Hf2TiSnZn2N2 (Amm2) by r2SCAN meta-GGA => density of states N(E) averaged over approximately EF ± 0.4 eV 0.501 states/eV per atom
HgNaCsS2 (C2/m), neutral interstitial H, 30 atoms per supercell by DFT-LDA => net spin magnetic moment per cell 0.968 μ_B, highest spin moment of any atom 0.195 μ_B
FeBaP (P4/nmm), neutral vacant Ba site, 24-atom supercell, elemental reference states by r2SCAN meta-GGA => formation energy E_f 2.1 eV
Y2GeO5 (C2/c), Co-for-Ge substitution, substituted fraction x = 1/4 by DD-r²SCANH (remark: doubtful) => computed maximum bandgap in the neighbourhood of the Fermi energy 4.795 eV
Sb2S3 (P21/m), ultrathin sheet, 3L by r²SCAN+D3(BJ) => cleaving energy 0.4 J m-2
MnWVTi(110) surface (F-43m), 10.6 Å slab by HSE06 hybrid DFT => computed band gap Eg 0.0 eV
Al2Ag2Ba(100) surface (P4/nmm), 9.2 Å slab by HSE06 hybrid DFT => vacuum work function 3.3 eV
Pb4AsI5(010) surface (C2/m), 8.9 Å slab by HSE06 hybrid DFT => surface energy γ 0.2 J m-2
Si8SeS3 (Cm) by BEEF-vdW => B0 29 GPa
CeKSe4(100) surface (P4/nbm), 6.3 Å slab by EV93 => highest spin moment of any atom 0.869 μ_B
beta-TeO3, Pd-for-Te substitution, substituted fraction x = 1/8 by HSE06 hybrid DFT => computed maximum bandgap in the neighbourhood of the Fermi energy 1.544 eV, computed HOMO-LUMO gap 0.407 eV, net spin magnetic moment per cell 2 μ_B, highest spin moment of any atom 0.340 μ_B; vs lab value: undoped TeO3 (R-3c): band gap = 3.1 eV (reanalysis of a published diffuse reflectance spectrum)
Al3NiIr2Ti3 (P-62m), Ga-for-Al substitution, substituted fraction x = 1/9 by r²SCAN+SOC (remark: doubtful: it includes the strain energy of another functional's geometry) => substitution energy 0.1 eV
SrBaNH (Cm) by DFT (PBEsol) => mean nearest-neighbour (NN) distance of barium for a coordination number of 6 2.794 angstrom, mean nearest-neighbour (NN) distance of strontium for a coordination number of 6 2.690 angstrom
FeY2C2(010) surface (C2/m), 10.0 Å slab by HSE06 hybrid DFT => density of states N(E) averaged over approximately EF ± 0.2 eV 0.216 states/eV per atom, spin polarisation of the electronic states near the Fermi level 52.92 %, highest spin moment of any atom 2.430 μ_B
Zn2AuY3 (P4/mmm), neutral vacant Au site, 24-atom supercell, elemental reference states by r2SCAN meta-GGA => formation energy E_f 2.4 eV
Na4RbI5(010) surface (C2/m), 4.6 Å slab by HSE06 hybrid DFT => surface energy γ 0.1 J m-2
BeCd2SeTe2 (Imm2) by PET-OMat-S (machine-learned potential) => volume 29 Å³ per atom
Ta5Co (C2/m), (100) surface, 14.4 Å film by HSE06 hybrid DFT (remark: doubtful: the cells may be in different spin or electronic states, so their differences needn't come from the stated change) => density of states N(E) averaged over approximately EF ± 0.2 eV 0.631 states/eV per atom
FrZnBi (P-6m2), (11-20) surface, 11.7 Å film by DFT (PBEsol) => ionisation energy 3.5 eV
Sr2CaO3 (Fddd) by HSE06 hybrid DFT (remark: doubtful: it includes the strain energy of another functional's geometry) => formation enthalpy -2.9 eV/atom
Ra2GeO4 (I4/mmm) by r2SCAN meta-GGA => computed smallest valence-to-conduction band gap at the same k-point 3.181 eV
TiMo4 (R-3m), (0001) surface, 13.6 Å film by HSE06 hybrid DFT => computed band gap Eg 0.0 eV
HfSeHBr (R3m), ultrathin sheet, 2L by BEEF-vdW (remark: doubtful) => ionisation energy 6.4 eV
triclinic WCuO4(110) surface (P-1), 6.9 Å slab by r2SCAN meta-GGA (remark: not the ground state) => highest spin moment of any atom 0.712 μ_B